Calculated properties

Formula & Symmetry & Case & Theory & Remark & Result & experimental value \\
\hline
hexagonal tripotassium phosphide (K$_3$P) & P6$_3$/mmc & - & TPSS & doubtful & hole effective mass (harmonic mean over directions) 1.665 m₀ & - \\
tetragonal Ga$_2$PBr & P4/mmm & - & SevenNet-0 (machine-learned potential) & - & average volume per atom 21.0 Å³ per atom & - \\
rhombohedral SnMgSTe & R3m & -0.5% biaxial strain in the (0001) plane & r2SCAN+rVV10 & - & lattice constant a 4.079 Å; c-axis lattice parameter 21.12 Å; ρ 4.953 g/cm^3; average nearest-neighbour interatomic distance 2.790 Å; shortest Te–neighbor distance in the first coordination shell 3.015 Å; d$_{max}$ from Te to its first coordination shell 3.142 Å & - \\
monoclinic In$_2$GaAlO$_6$ & Cm & +2% biaxial strain in the (001) plane & DFT (PBEsol) & - & lattice constant a 12.38 Å; unit-cell edge length b 3.189 Å; c-axis lattice parameter 6.309 Å; ρ 5.883 g/cm^3; average nearest-neighbour interatomic distance 1.948 Å; shortest In–neighbor distance in the first coordination shell 2.007 Å & - \\
titanium(III) nitride (TiN) & - & - & PET-MAD-S 1.6 (machine-learned potential) & - & K$_0$ 252 GPa & bulk modulus 292 GPa \\
tetragonal lithium indate (LiInO$_2$) & P4/mmm & at 15 GPa & DFT-LDA & - & density of states within about 0.2 eV of the Fermi energy 0.059 states/eV per atom & - \\
CdHgSTe & R3m & +1.5% biaxial strain in the (0001) plane & DFT (PBE) & - & calculated band-gap energy 0.00 eV & - \\
cubic EuFe$_4$Sb$_{12}$ & Im-3 & - & PBE+U & - & lattice constant a 9.209 Å & a = 9.17 Å (polycrystal, powder X-ray diffraction) \\
monoclinic LaSVO$_6$ & C2/c & - & r2SCAN meta-GGA & - & largest single-site spin moment (m$_{max}$) 1.780 Bohr magnetons & - \\
HfCo6Ge6 & P6/mmm & -1% uniaxial strain along [11-20] & PET-OMat-S (machine-learned potential) & - & strain-induced change in total energy 0.998 meV/atom; uniaxial stress (tension positive) -2.473 GPa & - \\
monoclinic IrNi$_3$Si$_4$ & Pm & -1.5% biaxial strain in the (010) plane & GFN1-xTB (tight binding) & doubtful: it relaxed to a cell whose proportions differ from the given one's by over 8% & strain-induced change in total energy 2.657 meV/atom; mean biaxial stress (tension positive) -1.994 GPa & - \\
orthorhombic Sn$_2$GeSi & Pmm2 & - & DFT (PBEsol) & doubtful & density of states within about 0.2 eV of the Fermi energy 0.081 states/eV per atom & - \\
HfMoN2 & P-6m2 & -4.5% biaxial strain in the (0001) plane & DFT (PBE) & - & calculated band-gap energy 0.00 eV & - \\
Rb2ZnNiCl6 & P-3m1 & - & HSE06 hybrid DFT & - & calculated band-gap energy 4.27 eV & - \\
tetragonal cadmium indium selenide (CdIn$_2$Se$_4$) & P-42m & +1% biaxial strain in the (001) plane, other dimensions held & WC & - & calculated direct band gap 0.780 eV & unstrained CdIn2Se4 (α, P-42m): smallest direct gap 1.65 eV (thermoreflectance) \\
monoclinic Al$_3$GaO$_6$ & Cm & -1.5% biaxial strain in the (010) plane & DFT (PBEsol) & without LO-TO splitting & highest Γ-point phonon frequency 825 cm^-1 & - \\